{"compound": "Al3PAs2", "space_group": "P3m1", "system": "+1% isotropic strain within the (0001) plane", "method": "GFN1-xTB (tight binding)", "average volume per atom [A^3/atom]": 21.8}
{"compound": "titanium monosilicide (TiSi)", "space_group": "Pm-3m", "system": "under an applied pressure of 1.5 GPa", "method": "r2SCAN", "average volume per atom [A^3/atom]": 14.7}
{"compound": "arsenic(III) iodide (AsI3)", "space_group": "R-3", "system": "under an applied pressure of 1.5 GPa", "method": "r2SCAN", "harmonic mean of the directional hole effective masses [m_0]": 0.831}
{"compound": "InGaAs2", "space_group": "Cm", "system": "-0.8% uniaxial strain along [010]", "method": "PBEsol", "energy relative to the unstrained structure [meV atom⁻¹]": 0.523, "longitudinal stress in uniaxial tension (+) or compression (−) [GPa]": -0.713}
{"compound": "potassium yttrium tetrafluoride (KYF4)", "space_group": "R-3m", "system": "shear strain of +1.5% between the [0001] and [1-100] directions", "method": "HSE06@PBE", "theoretical energy band gap [eV]": 9.23}
{"compound": "InHfN2F", "space_group": "P-6m2", "method": "LDA", "remark": "doubtful: it includes the strain energy of another functional's geometry", "formation energy per atom [eV/atom]": -1.09}
{"compound": "Fe3CoPt4Ni4", "space_group": "Pmm2", "method": "PBE", "net magnetization [μB/atom]": 1.25}
{"compound": "VWGe2Si2", "space_group": "P4/mmm", "system": "-1% biaxial strain in the (001) plane", "method": "PBEsol", "average volume per atom [A^3/atom]": 13.5}
{"compound": "titanium monoboride (TiB)", "space_group": "Pnma", "system": "-0.5% isotropic strain within the (001) plane", "method": "LDA", "theoretical energy band gap [eV]": 0.00, "experimental value": "unstrained TiB (Pnma): band gap = 0 eV (a metal, no gap)"}
{"compound": "RbLuSe2", "space_group": "R-3m", "method": "HSE06@PBE", "theoretical minimum direct energy gap [eV]": 3.426}
{"compound": "Ru3Co3Ni", "space_group": "R3m", "system": "uniaxial strain ∥ [0001]: +3%, transverse dimensions constant", "method": "MACE-MPA-0 (machine-learned potential)", "energy relative to the unstrained structure [meV atom⁻¹]": 12.84, "longitudinal stress in uniaxial tension (+) or compression (−) [GPa]": 10.54}
{"compound": "VCoGe", "space_group": "P63/mmc", "method": "PBEsol", "average volume per atom [A^3/atom]": 12.1}
{"compound": "La2CCl", "space_group": "R-3m", "method": "PBE+D3(BJ)", "remark": "doubtful: it includes the strain energy of another functional's geometry", "formation energy per atom [eV/atom]": -1.12}
{"compound": "ordered Zr0.5Ti0.5Se2", "space_group": "P-4m2", "method": "PBEsol", "remark": "doubtful", "average DOS within approximately ±0.2 eV of the Fermi level [states/eV per atom]": 0.132}
{"compound": "WTiO4", "space_group": "Cmmm", "system": "+3% isotropic strain within the (010) plane", "method": "CHGNet 0.3.0 (machine-learned potential)", "remark": "doubtful: it relaxed to a cell whose proportions differ from the given one's by over 8%", "energy relative to the unstrained structure [meV atom⁻¹]": 18.57, "half-trace of the in-plane stress tensor (compression negative) [GPa]": 9.176}
{"compound": "Pb5C3Ge2", "space_group": "R3m", "system": "under an applied pressure of 3 GPa", "method": "PBE", "average DOS within approximately ±0.2 eV of the Fermi level [states/eV per atom]": 0.294}
{"compound": "cuprous chloride (CuCl)", "space_group": "F-43m", "system": "in the unit cell of CuBr", "method": "GFN1-xTB (tight binding)", "m_e* [m_0]": 0.51, "experimental value": "unstrained CuCl (F-43m): electron mass = 0.43 m_e"}
{"compound": "ordered WS1.5Te0.5", "space_group": "P3m1", "system": "-3.6% [1-100] uniaxial strain", "method": "SevenNet-l3i5+D3(BJ) (machine-learned potential)", "energy relative to the unstrained structure [meV atom⁻¹]": 9.241, "longitudinal stress in uniaxial tension (+) or compression (−) [GPa]": -4.300}
{"compound": "pyrite-type iridium dioxide", "method": "vdW-DF-C09", "shear modulus (VRH average) [GPa]": 149.7, "isotropic Young's modulus in the Voigt–Reuss–Hill (VRH) scheme [GPa]": 390.5, "C11 [GPa]": 497.6, "C12 [GPa]": 250.1, "C44 [GPa]": 170.0, "Voigt-Reuss-Hill Poisson ratio ν_VRH": 0.304}
{"compound": "InSn2NbO6", "space_group": "P4/mmm", "method": "PBE", "theoretical minimum direct energy gap [eV]": 1.364}
{"compound": "In2Sb4Te9", "system": "2D form", "method": "r2SCAN", "ionisation energy [eV]": 5.09}
{"compound": "B1 indium monoselenide", "method": "r2SCAN", "bulk modulus K [GPa]": 58, "experimental value": "bulk modulus = 51.2 GPa (rock-salt, high-pressure phase, equation of state extrapolated to zero pressure, powder XRD)"}
{"compound": "RuPt", "space_group": "P4/mmm", "method": "PBE", "average volume per atom [A^3/atom]": 14.7}
{"compound": "silicon carbide (SiC)", "space_group": "P-6m2", "method": "GFN1-xTB (tight binding)", "average volume per atom [A^3/atom]": 9.8, "experimental value": "SiC (R3m): volume = 10.35 Å³/atom (diffraction)"}
{"compound": "GaAl2N3", "space_group": "P3m1", "method": "PBEsol0", "theoretical energy band gap [eV]": 4.78, "experimental value": "GaAl2N3 (alloy, P63mc): band gap = 4.87 eV (film, optical transmittance and reflectance)"}
{"compound": "La4Pb3", "space_group": "I-43d", "method": "PET-OMat-S (machine-learned potential)", "formation energy per atom [eV/atom]": -0.64, "experimental value": "formation enthalpy = -489 kJ/mol (give or take 0.022, at 300 K, by direct isoperibol calorimetry)"}
{"compound": "beta-germanium(IV) nitride", "space_group": "P63/m", "system": "+2% isotropic strain within the (0001) plane", "method": "PET-OMat-S (machine-learned potential)", "average volume per atom [A^3/atom]": 13.1}
{"compound": "Si3CO8", "space_group": "C2", "method": "r2SCAN", "remark": "without LO-TO splitting", "highest phonon wavenumber at q = 0 (without LO–TO splitting) [cm^-1]": 1197}
{"compound": "HfSi5N8", "space_group": "Pm", "method": "GFN1-xTB (tight binding)", "harmonic mean of the directional hole effective masses [m_0]": 2.490, "shear modulus (VRH average) [GPa]": 54.59, "isotropic Young's modulus in the Voigt–Reuss–Hill (VRH) scheme [GPa]": 147.3, "Voigt-Reuss-Hill Poisson ratio ν_VRH": 0.349, "polycrystalline longitudinal sound velocity [km s⁻¹]": 7.450}
{"compound": "manganese dichloride (MnCl2)", "space_group": "C2/m", "method": "rVV10", "shear modulus (VRH average) [GPa]": 11.56, "isotropic Young's modulus in the Voigt–Reuss–Hill (VRH) scheme [GPa]": 30.15, "largest on-site spin moment [μB]": 4.340, "Voigt-Reuss-Hill Poisson ratio ν_VRH": 0.304}
{"compound": "MgZnSSe", "space_group": "P3m1", "method": "PBE", "m_e* [m_0]": 0.17}
{"compound": "ZrPtS4", "space_group": "P2/m", "method": "PBE+D3(BJ)", "theoretical minimum direct energy gap [eV]": 0.829}